Calculated properties

Compound  Symmetry  Case  Method  Remark  Result  experimental value
monoclinic LaYMn$_2$CSi$_2$  Cm, no. 8  -  r²SCAN  -  average distance from the Mn site to the atoms in its nearest-neighbour shell 1.809 angstrom  -
orthorhombic Mn$_5$Zn  Cmmm, no. 65  same cell size and shape as Mn$_5$Al  PBEsol  -  calculated bandgap energy 0.00 eV  -
C15b MgLuNi$_4$  -  -  mBEEF  -  V/N 13.5 Å³/atom  -
hexagonal SiO$_2$ (silica)  P6$_3$22, no. 182  -2.4% [0001] uniaxial strain  r²SCAN  -  electron band mass 0.58 m0  SiO2 (amorphous): electron mass = 0.5 m_e (film, tunnelling effective mass, thermally grown thin oxide, Fowler-Nordheim tunnelling)
tetragonal LuSbO$_4$  I4$_1$/amd, no. 141  -  MACE-MPA-0+D3(BJ) (machine-learned potential)  -  formation energy from the elements -2.49 eV per atom  -
PdSe2  C2/c  -  rVV10  -  calculated bandgap energy 0.00 eV  PdSe2 (Pbca): band gap = 0.4 eV (powder, resistivity)
BaCa3Mg4Sb4H4  I4mm  -  r²SCAN  -  Debye temperature Θ$_D$ from the average sound velocity 291.3 K  -
SnGeBi$_4$Se$_8$  -  two-dimensional (2D) nanosheet  r²SCAN+rVV10  doubtful  CBM depth below vacuum 5.68 eV  -
cubic copper nitride  -  -  HSE06  -  calculated bandgap energy 0.97 eV  band gap = 1.75 eV
orthorhombic NbV$_2$Ge$_2$Si$_4$  Fmm2, no. 42  -  r²SCAN  -  V/N 13.9 Å³/atom  -
In5GaTe8  I-4  -  MACE-MPA-0 (machine-learned potential)  -  lowest q = 0 optical phonon frequency ν$_{opt}$ (minus sign if imaginary) 25.24 cm-1  -
tetragonal Mg$_2$Hf$_2$Ti  I4/mmm, no. 139  -  PBEsol+DMFT  -  long-time d-shell moment in the paramagnet (maximum over sites) 0.081 μB; maximum instantaneous local moment of a d shell 1.624 μB; QP mass enhancement 1.039  -
tetragonal Cr$_4$MgGa  P4/nmm, no. 129  same cell size and shape as Cr$_4$AlGa  r²SCAN+rVV10  doubtful  spin polarization near E$_F$ 10.17 %; largest on-site spin moment 2.440 μB  -
triclinic C$_{10}$H$_{22}$MnN$_4$O$_{16}$P$_4$  P$\bar{1}$, no. 2  at 5 GPa  SOGGA  -  calculated bandgap energy 2.10 eV  -
trigonal Ru$_5$Pt$_2$Si$_2$Ge$_2$  P3m1, no. 156  at 5 GPa  MACE-MPA-0 (machine-learned potential)  -  V/N 14.4 Å³/atom  -
triclinic C$_7$H$_{10}$O$_5$  P1, no. 1  -  r²SCAN  doubtful  electron band mass 4.85 m0  -